First-principles data

With GGA-PBEsol, we obtain for Ta3Nb4C2N5 (P3m1) a bulk elastic modulus of 330 GPa. With GGA-PBEsol, we obtain for tetragonal SnCdTe2 (P4/mmm) a V/N of 28.9 Å^3/atom. With LDA, we obtain for the Ga_Cd defect in tetragonal CdCu2GeTe4 (I-42m) (site fraction 1/5) (remark: doubtful: it includes the strain energy of another functional's geometry) a substitutional energy of 0.22 eV. Calculations on a (010) film of La2AgSi (about 9 Å thick (on the ordered crystal's own axes), with Au for the outermost Ag) with LDA yield a density of states within about 0.2 eV of the Fermi energy of 1.067 states/eV per atom. Calculations on Zn substituting for Tl in Tl2TeS3 (Pnma) (1 in 8) with HSE yield a computed widest DOS gap near the Fermi level EF of 0.511 eV and a computed occupied-unoccupied gap of 0.000 eV. Experiment gives undoped Tl2TeS3 (Pnma) a smallest direct gap of 1.61 eV (UV/Vis/NIR absorption). With vdW-DF, we obtain for the (110) surface of Sc3HfCu2 (P4/mmm) (9.0 Å film) a density of states within about 0.2 eV of the Fermi energy of 1.123 states/eV per atom. With HSEsol, we obtain for the orthorhombic AlCoMnB2(010) surface (Amm2) (7.2 Å slab) a computed band gap Eg of 0.00 eV. With PBEsol+DMFT, we obtain for the O_N defect in cubic MoN (Pm-3m) (site fraction 1/12) a largest long-lived d-shell local moment in the paramagnetic state of 0.107 μ_B and an instantaneous d-shell moment (maximum over sites) of 1.704 μ_B. With r²SCAN, we obtain for the monoclinic Co2Fe3Mn2(110) surface (C2/m) (3.8 Å slab) a nearest-neighbor distance averaged over all atoms of 2.341 Å, a slab thickness d between the centres of the outermost atoms of 2.909 Å and a closest atom–atom distance of 2.246 Å. With GGA-PBEsol, we obtain for Ni substituting for Co in CoPt6In (Pmmm) (1 in 4) a substitutional energy of 0.05 eV. With r2SCAN+rVV10, we obtain for monoclinic Cr2TiTe6 (C2/m) (remark: doubtful: it includes the strain energy of another functional's geometry) a formation energy of -0.52 eV/atom. With r²SCAN, we obtain for the orthorhombic PdNbSi(110) surface (Pnma) (9.7 Å slab) an electron work function of 4.17 eV. Calculations on monoclinic K2SCl6 (C2/m) with GGA-PBEsol yield a low-frequency dielectric constant of 10.1. With r²SCAN, we obtain for a (001) film of HfZrCuSi4 (about 7 Å thick (on the ordered crystal's own axes), with Zn for the outermost Cu) an electron work function of 4.42 eV. With GGA-PBEsol, we obtain for the trigonal Cr4Mo3V2(10-10) surface (P-3m1) (3.6 Å slab) a surface formation energy of 3.31 J/m2. With mBEEF, we obtain for monoclinic CrP (C2/c) a density of states within about 0.4 eV of the Fermi energy of 0.748 states/eV per atom.